Simulation summary

## PtNi3Ge2Si2 (space group Pm), +4.5% biaxial strain in the (001) plane
SevenNet-0 (machine-learned potential) results
total energy per atom referenced to zero strain: 21.89 meV atom⁻¹
average in-plane stress (tensile positive): 5.460 GPa

## pyrite-type RuSe$_{2}$
DFT (PBEsol) results
cell volume per atom: 17.2 Å³ per atom
experiment: volume = 17.41 Å³/atom (diffraction)

## orthorhombic Au$_{3}$CuNi$_{2}$Sn$_{2}$ (space group Amm2)
DFT (PBEsol) results
mean density of states in a window of roughly ±0.2 eV centred on E$_{F}$: 0.476 states/eV per atom

## trigonal TaNbCN (space group P3m1)
DFT (PBE) results
remark: doubtful: it includes the strain energy of another functional's geometry
E$_{f}$: -0.38 eV per atom

## monoclinic ordered Zr$_{0.5}$Ti$_{0.5}$C (space group P2/m)
DFT (PBEsol) results
mean density of states in a window of roughly ±0.2 eV centred on E$_{F}$: 0.264 states/eV per atom
avg. Fermi velocity v$_{F}$: 4.559 10⁵ m/s
direction-averaged ω$_{p}$: 4.101 eV
direction-averaged ρλ: 17.63 10⁻¹⁶ Ω m²

## Cd5S4Te (space group R3m)
PET-MAD-S 1.6 (machine-learned potential) results
cell volume per atom: 27.1 Å³ per atom

## monoclinic Nb$_{5}$O$_{12}$ (space group C2)
DFT (PBE) results
cell volume per atom: 16.9 Å³ per atom

## orthorhombic BePbF$_{4}$ (space group Pnma), pressurized to 1 GPa
HSE06@PBE results
calculated minimum vertical band gap: 6.601 eV

## GeTaVS$_{6}$, 2D sheet, fixed SnTaVS$_{6}$ cell
r2SCAN meta-GGA results
calculated minimum vertical band gap: 0.390 eV

## t-HfO$_{2}$
DFT-LDA results
min. optical phonon freq. at Γ (imag. as negative): 108.0 cm^-1

## orthorhombic TiPdSi$_{2}$ (space group Pmn2$_{1}$), uniaxially strained by +3% along [100]
MS2 results
mean density of states in a window of roughly ±0.2 eV centred on E$_{F}$: 0.423 states/eV per atom

## hexagonal GeZnSSe (space group P$\bar{6}$m2), pressurized to 3 GPa
rev-vdW-DF2 results
cell volume per atom: 24.1 Å³ per atom